Simulation summary

Crystal  Space group  Case  Functional  Remark  K0 [GPa]  experiment
PdSrCl6  R-3m, no. 166  -  PET-MAD-S 1.6 (machine-learned potential)  doubtful: it relaxed to a cell whose proportions differ from the given one's by over 8%  12  -
Cd4S3Te  Pm  -  DFT-PBEsol  -  54  -
HfZrO4  Cmmm  -  DFT-HSE06  -  226  -
InHg7  Fm-3m, no. 225  -  DFT-r2SCAN  -  22  -
Co6Cu3AlIn2  C2/m  -  DFT-PBEsol  -  164  -
Ga5Al2N7  Imm2  Imm2 order with 29% unlike pairs  PET-OMAD-S (machine-learned potential)  -  184  -
AlV5  C2/m, no. 12  in the Cr5Al lattice  PET-OMat-S (machine-learned potential)  -  271  -
Al6Zn2Fe  P-62m, no. 189  -  PET-OMat-S (machine-learned potential)  -  84  -
NiIrCrTa  Pmmm, no. 47  -  DFT-PBEsol  -  277  -
epsilon-InSe  P-6m2  -  r2SCAN+D3(BJ)  -  27  InSe (3-layer polytype, R3m): bulk modulus 35 GPa (ultrasonic measurement)
ScYCS  P6_3mc, no. 186  -  DFT-r2SCAN  -  121  -
NiIr2Mo3Si3  P3m1, no. 156  -  PET-OMat-S (machine-learned potential)  -  183  -
Sb2Te2Se  Immm, no. 71  -  DFT-PBEsol  -  39  Sb2Te2Se (R-3m): bulk modulus 44 GPa (powder, high-pressure X-ray diffraction)
Ag3Li  Pm-3m, no. 221  -  DFT-r2SCAN  -  76  -
CdCaPH  R-3m, no. 166  -  DFT-PBEsol  -  56  -
RbGaAsH  P63mc  on the lattice of RbAlAsH  DFT-PBEsol  -  35  -
SrTeWO6  P3, no. 143  in the BaTeWO6 lattice  PET-OMat-S (machine-learned potential)  -  37  -
AlRe4W  F-43m, no. 216  -  HSE03  -  304  -
Co2PtAl3  P3m1  -  EAM (force field)  doubtful: it relaxed to a cell whose proportions differ from the given one's by over 8%  103  -
Sb2SSe2  P-3m1  -  DFT (LDA)  -  48  -
Lu2MoO6  I-42m  -  DFT-HSE06  -  138  -
C8H2I4O4  C2/m, no. 12  -  r2SCAN+D3(BJ)  -  13  -
PbY2Si  Amm2, no. 38  -  DFT-r2SCAN  -  74  -
NiMg2  Fm-3m, no. 225  -  DFT-r2SCAN  -  58  -
V3Ta5  P4/mmm, no. 123  -  PET-OMAD-S (machine-learned potential)  -  172  -
CoMoAs2  P63/mmc  -  MACE-MPA-0 (machine-learned potential)  -  180  -
Cu2IrBa  R-3m, no. 166  in the BaNiCu2 lattice  DFT-r2SCAN  -  97  -
Zn8SeTe7  Pmm2, no. 25  -  PET-OMat-S (machine-learned potential)  -  44  -
RuPt  R-3m, no. 166  -  DFT-r2SCAN  -  306  -
ZnCa2S3  P-3m1, no. 164  -  DFT-r2SCAN  -  71  -
Au5Li4  I4/mmm  -  PET-MAD-S 1.6 (machine-learned potential)  -  66  -
Al4PAs3  Amm2, no. 38  -  PET-OMAD-S+D3(BJ) (machine-learned potential)  -  77  -